HSE06 gives tetragonal MnCu4S5 (I-4) (remark: doubtful: it includes the strain energy of another functional's geometry) a formation energy from the elements of -0.22 eV atom⁻¹.
WC gives tetragonal Li2MgGeTe4 (I-4) (remark: without LO-TO splitting) a highest optical phonon frequency at Γ of 350 cm^-1.
HSE06 gives LN-type ZnSnO3 (+2.4% [1-100] uniaxial strain) a cell volume per atom of 11.4 Å³/atom.
PBEsol predicts that Rh6PdPt (Cmmm) has a calculated VBM–CBM gap of 0.00 eV.
r²SCAN predicts that tetragonal Zr2NbSb (P4/mmm) has a cell volume per atom of 21.1 Å³/atom.
PBEsol gives rhombohedral ordered Mg0.5Zn0.5Se0.5Te0.5 (R3m) a unit-cell edge length a of 4.231 Å, a unit-cell edge length c of 21.17 Å, a crystal density of 4.495 g/cc and an average nearest-neighbor distance ⟨d_NN⟩ of 2.567 Å.
LDA predicts that rhombohedral Ca2NCl (R-3m) (+1.5% [1-100]/[11-20] shear strain) (remark: doubtful) has an electron band mass of 0.55 m_0.
PBEsol gives tetragonal ordered Mg0.25Cd0.75Te (P-4m2) (at the lattice parameters of MgZn3Te4) a harmonic mean of the directional hole effective masses of 0.239 m_0.
mTASK predicts that CsNaZn2P2 (P4mm) (remark: doubtful) has an electron band mass of 0.25 m_0.
BEEF-vdW predicts that orthorhombic BaPbNCl (Pmm2) has a cell volume per atom of 28.8 Å³/atom.
r2SCAN+SOC predicts that tetragonal Ti4Pt5Pd (P4/mmm) has a DOS within ~0.2 eV of E_F of 1.049 states/eV per atom.
PET-OMat-S (machine-learned potential) gives tetragonal HfPd5Al4 (P4/mmm) a lowest zone-centre optic mode frequency (negative when imaginary) of 54.21 cm^-1.
LDA gives orthorhombic ordered In0.5Ga0.5S0.5Se0.5 (Pmn21) (remark: doubtful: it relaxed to a cell whose proportions differ from the given one's by over 8%) an electron band mass of 0.20 m_0.
HSE06 gives trigonal Eu2MgH6 (P-3m1) a net magnetization of 1.56 μ_B/atom.
SevenNet-0 (machine-learned potential) gives KHF2 (R-3m) a cell volume per atom of 17.9 Å³/atom. Experimentally, KHF2 (I4/mcm) has a volume of 13.68 Å³/atom (diffraction).
r²SCAN predicts that Ba2FeCu3Ga10 (Cm) (at 10 GPa) has a longest Cu bond length in the first coordination shell of 2.555 Å and a volumetric change of -10.84 %.
r²SCAN predicts that MnNi2In3 (P4/mmm) (at 3 GPa) has a net magnetization of 0.00 μ_B/atom.
PBEsol predicts that ZnGaF5 (Immm) (+3% uniaxial strain along [100], other dimensions held) has a harmonic mean of the directional hole effective masses of 1.929 m_0 and a uniaxial stress (tension positive) of 6.545 GPa.
MACE-MPA-0 (machine-learned potential) predicts that tetragonal LaAu2ZnSb (P4/nmm) has a cell volume per atom of 23.2 Å³/atom.
evGW0@r2SCAN gives triclinic ordered GaSe0.25S0.75 (P1) a calculated VBM–CBM gap of 2.72 eV.
r²SCAN predicts that Ag2AuSn4 (C2/m) has a lowest zone-centre optic mode frequency (negative when imaginary) of 31.79 cm^-1.
PET-OMat-S (machine-learned potential) predicts that AuCuZn2 (Pmmn) (-1.6% biaxial strain in the (001) plane) has a lowest zone-centre optic mode frequency (negative when imaginary) of 48.24 cm^-1.
HSE06 predicts that Sr3Mg3In2Ga (P-62m) (on the lattice of Ca3Mg3In2Ga) (remark: doubtful) has a DOS within ~0.2 eV of E_F of 0.506 states/eV per atom.
PBEsol predicts that orthorhombic ordered MnAl1.5Ga1.5 (C222) (biaxially strained by +2.4% in the (001) plane, cell otherwise fixed) has an average nearest-neighbor distance ⟨d_NN⟩ of 2.626 Å, a minimum first-shell distance around Mn of 2.618 Å and a longest Mn bond length in the first coordination shell of 2.770 Å.
PET-OMat-S (machine-learned potential) predicts that HfCo6Sn (P4/mmm) has a bulk elastic modulus of 149 GPa.
PBEsol gives tetragonal Ag5F4Cl (I4/m) a reflectance at 589 nm of 23.67 %, a refractive index n (λ = 589 nm) of 2.229, an absorption index k at 589 nm of 1.120, a refractive index n (λ = 193 nm) of 1.622 and an absorption index k at 193 nm of 0.788.
r2SCAN-L gives monoclinic TiTa2NbS8 (P2/m) a calculated VBM–CBM gap of 0.00 eV.
PBEsol gives monoclinic CaV3O8 (C2/m) a cell volume per atom of 13.2 Å³/atom.
HSE06 gives Rh2O3(II)-type Fe2O3 (Pbcn) (biaxially strained by -2.25% in the (100) plane, cell otherwise fixed) a highest spin moment of any atom of 4.257 Bohr magnetons. When unstrained Fe2O3 (α, corundum, R-3c) is measured, the ordered moment is 5 μB (for Fe).
HSE06 predicts that tetragonal U2CoC2 (I4/mmm) has a lowest zone-centre optic mode frequency (negative when imaginary) of 94.04 cm^-1.
HSE06 gives rhombohedral double perovskite NiLa2MnO6 a calculated VBM–CBM gap of 2.94 eV. In experiments on NiLa2MnO6 (P21/c), the band gap is 1.4 eV.
rev-vdW-DF2 predicts that rhombohedral TiSe2 (R-3m) (biaxially strained by +0.8% in the (0001) plane) has a Fermi velocity averaged over the Fermi surface of 3.690 10⁵ m/s, an elastic strain energy of 0.930 meV per atom and a mean in-plane stress σ_∥ (positive = tensile) of 0.900 GPa.